| Crystal | Space group | System | measured | Method | Remark | Result |
|---|---|---|---|---|---|---|
| AlO₄Sb | P2/c | - | AlO4Sb (P42/mnm): static permittivity 6.3 (ceramic, at 4 GHz) | r²SCAN | - | ε(0) 10.7 |
| strontium magnesium hydride Sr₂MgH₆ | P3̄m1 | - | - | HSE | - | calculated band gap 3.72 eV |
| hafnon (HfO₄Si) | - | (110)-plane biaxial strain: -1% | - | r²SCAN | - | E(ε) − E(0) 2.414 meV/atom; mean in-plane stress σ_∥ (positive = tensile) -3.611 GPa |
| CdPb₂S₂Se | P3̄m1 | at 1 GPa | - | r²SCAN | - | atomic volume 24.9 Å3/atom |
| NbGaBr6 | R-3 | - | - | r²SCAN | - | enthalpy of formation -1.02 eV atom⁻¹ |
| γ-GeSe₄Sr₂ | - | - | band gap 2.0 eV (optical) | HSE | - | calculated band gap 2.75 eV |
| Ba2RhCu2 | R-3m | - | - | r²SCAN | - | unit-cell parameter a 4.342 angstrom; c-axis length 28.37 angstrom; crystallographic density D_x 5.427 g/cm^3; average distance from each atom to its closest neighbor 2.686 angstrom |
| Pd₇Ga intermetallic | Fm3̄m | - | - | GGA-PBEsol | - | K_0 198 GPa |
| Mg₂SSe | R3̄m | - | - | PET-OMAD-S (machine-learned potential) | without LO-TO splitting | ω_max(Γ) 338 cm-1 |
| indium gallium aluminum phosphide In₂GaAlP₄ | P3m1 | - | - | PET-MAD-S 1.6 (machine-learned potential) | - | softest optical mode frequency at q = 0 (negative if unstable) 48.98 cm-1 |
| chromium aluminum germanide Cr₆AlGe | Pm3̄ | at the lattice parameters of Mo₆AlGe | - | HSE | - | near-Fermi-level density of states (DOS, window half-width ≈ 0.2 eV) 0.507 states/eV per atom |
| potassium magnesium copper sulfide KMgCuS₂ | P2/c | at 1.5 GPa | - | DD-RSH-CAM | - | calculated lowest direct bandgap 4.644 eV |
| YPd₂ZnGa₂ intermetallic | P3̄m1 | - | - | PET-OMat-S (machine-learned potential) | - | enthalpy of formation -0.68 eV atom⁻¹ |
| HfAuAg₂ intermetallic | I4/mmm | - | - | GGA-PBEsol | - | crystallographic density D_x 14.03 g/cm^3; average distance from each atom to its closest neighbor 2.904 angstrom; unit-cell parameter a 4.150 angstrom; c-axis length 8.127 angstrom; mean bond length between the Hf site and its 12 nearest neighbours 2.914 angstrom |
| AsBa₂I₂SbSr₂ | P2/m | - | - | GGA-PBEsol | - | atomic volume 39.6 Å3/atom |
| FeRh₂In intermetallic | P4/mmm | uniaxial strain ∥ [100]: -4.5% | - | r²SCAN | without LO-TO splitting | ω_max(Γ) 239 cm-1 |